C6H16Cl4MnN2 (P21/m): theory against experiment

### Volume
| source | value | notes |
|---|---|---|
| r2SCAN+rVV10 | 10.01 Å³/atom | calculated |
| experiment | 10.61 Å³/atom | 296 K, diffraction |